DFT results

PtNiGe [Pm, no. 6], ε<sub>biax</sub> = +1.6% in the (010) plane | DFT (PBE) | average DOS within approximately ±0.4 eV of the Fermi level 0.284 states/eV per atom | total energy per atom referenced to zero strain 0.799 meV per atom | ⟨σ<sub>∥</sub>⟩ (tension positive) 0.613 GPa
SrHfZn<sub>6</sub>Ge<sub>3</sub> [P-6, no. 174] | DFT (PBE) | average DOS within approximately ±0.4 eV of the Fermi level 0.248 states/eV per atom
SnGe [R3m, no. 160], ε<sub>biax</sub> = +3% in the (0001) plane | DFT (PBEsol) | strain component in the direction normal to (0001) -1.716 %
NaBiSSe [I4<sub>1</sub>md, no. 109], (110) in-plane biaxial strain of -1.5%, no out-of-plane cell relaxation | HSE06@PBE (remark: doubtful: the k-points may have missed a band edge, or a crossing of bands) | calculated band-gap energy 0.99 eV
Hf<sub>2</sub>AlTiC<sub>4</sub> [Pmmm, no. 47] | DFT-LDA | V/N 11.0 Å3/atom
AuHg<sub>3</sub>O<sub>2</sub> [Pmma, no. 51] | PBE+D3(BJ) | ΔH<sub>f</sub> -0.06 eV/atom
ZrRuC [P-62m], +2.4% biaxial strain in the (11-20) plane | DFT (PBE) | V/N 13.1 Å3/atom
GeSiO<sub>4</sub> [P2<sub>1</sub>/c, no. 14], uniaxially strained by +2% along [001] | rigid-ion Morse (force field) | total energy per atom referenced to zero strain 3.825 meV per atom | tension-positive uniaxial stress 6.874 GPa
MnCoPt<sub>3</sub>Ni<sub>3</sub> [P-4m2, no. 115], (001) in-plane biaxial strain of -2.25%, no out-of-plane cell relaxation | PET-OMat-S (machine-learned potential) | total energy per atom referenced to zero strain 15.39 meV per atom | ⟨σ<sub>∥</sub>⟩ (tension positive) -7.480 GPa
Si<sub>8</sub>GeCSn<sub>6</sub> [Cm, no. 8], uniaxially strained by +0.8% along [001] | DFT (PBEsol) | average DOS within approximately ±0.4 eV of the Fermi level 0.221 states/eV per atom
GdCo2GeSi [I4mm] | DFT (PBEsol) | average DOS within approximately ±0.2 eV of the Fermi level 0.667 states/eV per atom | degree of spin polarisation around E<sub>F</sub> 8.32 % | largest atomic spin magnetic moment 6.944 μ_B
GaSc<sub>2</sub>InN<sub>4</sub> [I4/mmm, no. 139] | DFT (PBEsol) | crystal density 6.132 g/cm^3 | mean nearest-neighbour (NN) spacing 2.185 Å | unit-cell edge length a 4.474 Å | cell length c 8.941 Å | average Ga-site bond length (6 nearest neighbors) 2.191 Å
Ta3Nb2P5 [Cm] | MACE-MPA-0 (machine-learned potential) | bulk elastic modulus 190 GPa
LaRu<sub>3</sub>Si<sub>2</sub> [P6/mmm, no. 191], input structure in space group P63/m | DFT (PBEsol) | ΔH<sub>f</sub> -0.63 eV/atom
RuCoNiSi6 [P3m1], -1% uniaxial strain along [11-20] | PET-OMat-S (machine-learned potential) | V/N 13.7 Å3/atom
CdHg<sub>3</sub>Se<sub>2</sub>Te<sub>2</sub> [Pm, no. 6] | DFT (PBEsol) | calculated band-gap energy 0.00 eV
Nb4VN5 [P-6m2] | PET-OMat-S (machine-learned potential) (remark: without LO-TO splitting) | highest phonon wavenumber at q = 0 (without LO–TO splitting) 653 cm^-1
Y4PSe3 [Pm-3m], on the lattice of Y4PTe3 | DFT (PBE) | mean nearest-neighbour (NN) spacing 3.027 Å | average Se-site bond length (6 nearest neighbors) 3.027 Å
Hg4SSeTe2 [P3m1, no. 156], [0001] axis strained uniaxially by +0.8% | DFT (PBE) | V/N 33.0 Å3/atom
GeSi4 [R-3m], +1.5% uniaxial strain along [1-100] | DFT-LDA | calculated E<sub>g</sub> (direct) 0.899 eV
Al<sub>2</sub>AsSb [Cm, no. 8] | PET-OMat-S (machine-learned potential) (remark: without LO-TO splitting) | highest phonon wavenumber at q = 0 (without LO–TO splitting) 349 cm^-1
CoP<sub>3</sub> skutterudite | WC | calculated band-gap energy 0.00 eV; vs observed: band gap = 0.43 eV (skutterudite, 298 K)
Ba<sub>2</sub>LaTaO<sub>6</sub> [R-3, no. 148], (0001) in-plane biaxial strain of +4.5%, no out-of-plane cell relaxation | DFT (PBE) | effective mass of electrons 0.75 m₀
ThCu2Sn2 [P4/nmm] | r2SCAN+SOC | ΔH<sub>f</sub> -0.37 eV/atom
Pt<sub>2</sub>NiAg<sub>2</sub>Cu<sub>7</sub> [Pmm2, no. 25] | MACE-MPA-0 (machine-learned potential) | ΔH<sub>f</sub> -0.02 eV/atom
GeS [R3m, no. 160], (0001) in-plane biaxial strain of +1.5%, no out-of-plane cell relaxation | DFT (PBE) | calculated band-gap energy 0.62 eV; vs observed: unstrained GeS (orthorhombic layered, Pnma): band gap = 1.69 eV (80 K, optical absorption)
HfSn<sub>3</sub>O<sub>8</sub> [Cmmm, no. 65] | DFT (PBE) | softest optical mode frequency at q = 0 (negative if unstable) 99.11 cm^-1 | average electronic part of the relative permittivity 4.597 | long-wavelength refractive index n<sub>∞</sub> averaged over polarisation directions 2.144
PdAuSn<sub>8</sub> [C222, no. 21], ε<sub>biax</sub> = +0.75% in the (001) plane | DFT (PBEsol) | unit-cell edge length a 6.550 Å | unit-cell parameter b 11.67 Å | cell length c 6.388 Å | crystal density 8.524 g/cm^3 | mean nearest-neighbour (NN) spacing 2.801 Å | shortest bond length from Sn to its first coordination sphere 2.795 Å
CdHg<sub>2</sub>SeTe<sub>2</sub> [P3m1, no. 156] | DFT (PBE) | arithmetic mean of the Voigt and Reuss shear moduli 13.13 GPa | modulus of elasticity (Hill average) 35.21 GPa | C11 58.63 GPa | C12 28.60 GPa | C13 23.85 GPa | C33 62.46 GPa
MnNi2CoB2 [Cm] | DFT (PBE) | magnetic moment 0.64 μB/atom
CoPSe<sub>3</sub> [R-3, no. 148], at 2 GPa | r2SCAN meta-GGA | average DOS within approximately ±0.2 eV of the Fermi level 0.366 states/eV per atom
SrLaAuSi<sub>3</sub> [Amm2, no. 38] | r2SCAN meta-GGA | crystal density 6.092 g/cm^3 | mean nearest-neighbour (NN) spacing 2.677 Å | unit-cell edge length a 4.264 Å | unit-cell parameter b 9.021 Å | cell length c 14.39 Å | average Sr-site bond length (12 nearest neighbors) 3.325 Å